Q: What does GGA-PBE give for L10 FeNi (+3% biaxial strain parallel to (110), zero out-of-plane strain)?
A: The density of states within about 0.2 eV of the Fermi energy is 0.639 states/eV per atom, the mean Fermi speed is 4.602 10⁵ m/s, the spin polarization near the Fermi level is -42.41 % and the maximum local spin moment is 2.682 μB.
As measured, unstrained Fe0.5Ni0.5 (alloy, Fm-3m) has an ordered moment of 2.54 μB (single crystal, for Fe, 300 K, disordered, neutron scattering).

Q: What does LDA give for K2TaNbO6 (potassium tantalum niobium oxide) (space group R3m) (remark: doubtful)?
A: The hole eff. mass (directional harmonic avg.) is 1.416 m₀.

Task: estimate the GGA-PBE result for TaW6 (space group Fmmm) (+2% biaxial strain in the (010) plane, other dimensions held).
Answer: mean nearest-neighbor separation 2.791 Å, shortest bond length from Ta to its first coordination sphere 2.791 Å and maximum first-shell bond length around tantalum 2.881 Å

Q: What does LDA (VWN) give for α-CoNaO2 (at 10 GPa)?
A: The calculated band gap is 0.79 eV.

Task: estimate the GGA-PBEsol result for HfWTi2Si4 (hafnium tungsten titanium silicide) (space group Pm).
Answer: lattice constant a 4.993 Å, b lattice parameter 3.704 Å, cell parameter along the c axis 6.437 Å, density ρ 7.959 g/cm3, mean nearest-neighbor separation 2.484 Å and angle β between the conventional lattice vectors a and c 91.20 degrees

Q: What does PET-OMAD-S (machine-learned potential) give for Zr3Ga2 (space group P4/mbm) (-1.5% biaxial strain in the (001) plane)?
A: The cell volume per atom is 19.2 A^3/atom.
Experimentally, unstrained Zr3Ga2 (P4/mbm) has a volume of 19.94 Å³/atom (diffraction).

Q: What does GGA-PBE give for Ti2RuAl3 intermetallic (space group I-4m2)?
A: The cell volume per atom is 15.8 A^3/atom.

Task: estimate the optB88-vdW result for Li2W2O7 (lithium tungsten oxide) (space group P-1) (+1% equibiaxial strain in (001)).
Answer: E(ε) − E(0) 0.825 meV atom⁻¹ and mean in-plane stress (negative in compression) 1.141 GPa

Task: estimate the PET-OMat-S (machine-learned potential) result for SrFe2HfO6 (space group R32) (remark: not the ground state; without LO-TO splitting).
Answer: highest phonon wavenumber at q = 0 (without LO–TO splitting) 700 1/cm

Q: What does GGA-PBE give for GaN (gallium nitride) (+0.75% equibiaxial strain in (0001))?
A: The calculated min. direct gap is 1.619 eV.
As measured, unstrained GaN (wurtzite, P63mc) has a band gap of 3.5 eV (300 K).

Task: estimate the SCAN result for TiN (space group F-43m).
Answer: cell volume per atom 12.0 A^3/atom
Experimentally, TiN (Fm-3m) has a volume of 9.51 Å³/atom (diffraction).

Q: What does r²SCAN give for Sr2ZrHfO6 (space group I4/m) (remark: doubtful: it includes the strain energy of another functional's geometry)?
A: The total energy with respect to the Amm2 structure is -34.37 meV atom⁻¹.

Q: What does LDA give for Mg2SSe (space group P4/mmm) (uniaxial [110] strain of +1.5%, laterally clamped)?
A: The hole eff. mass (directional harmonic avg.) is 0.389 m₀.

Q: What does PBEsol+D3(BJ) give for CsNaPb2Br6 (cesium sodium lead bromide) (space group P4/mmm)?
A: The cell volume per atom is 38.7 A^3/atom.

Task: estimate the SevenNet-0 (machine-learned potential) result for ScInO3 (space group R32).
Answer: cell volume per atom 12.7 A^3/atom

Task: estimate the MACE-MPA-0+D3(BJ) (machine-learned potential) result for Mg2Zn3O5 (space group Imm2).
Answer: min. optical phonon freq. at Γ (imag. as negative) 80.62 1/cm

Task: estimate the rev-vdW-DF2 result for B2InN2Sb (space group P3m1) (at 1.5 GPa).
Answer: cell volume per atom 12.0 A^3/atom

Task: estimate the GGA-PBE result for an atomically thin sheet of WTe2 (tungsten telluride).
Answer: CBM depth below vacuum 3.62 eV

Task: estimate the GGA-PBE result for InGa2AlO6 (indium gallium aluminum oxide) (space group R3) (-1.5% equibiaxial strain in (0001)) (remark: doubtful).
Answer: hole eff. mass (directional harmonic avg.) 1.462 m₀

Q: What does r²SCAN give for Ni2In3 (space group P-3m1)?
A: The density of states within about 0.2 eV of the Fermi energy is 0.326 states/eV per atom.

Task: estimate the GGA-PBE result for InGa3Al2N6 (indium gallium aluminum nitride) (space group Cm).
Answer: lattice constant a 11.97 Å, b lattice parameter 3.239 Å, cell parameter along the c axis 7.714 Å, density ρ 5.313 g/cm3, mean nearest-neighbor separation 1.941 Å and angle β between the conventional lattice vectors a and c 105.1 degrees

Q: What does GGA-PBE give for ZrTi5N6 (zirconium titanium nitride) (space group C2/m) (+1.2% strain applied along the [100] axis)?
A: The calculated band gap is 0.00 eV.

Q: What does GGA-PBEsol give for LiNbO2 (space group P63/mmc) (+0.5% biaxial strain in the (11-20) plane) (remark: without LO-TO splitting)?
A: The highest phonon wavenumber at q = 0 (without LO–TO splitting) is 700 1/cm.

Q: What does r²SCAN+rVV10 give for InGaAlN3 (indium gallium aluminum nitride) (space group Cm) (-2.4% equibiaxial strain in (010))?
A: The calculated band gap is 1.84 eV.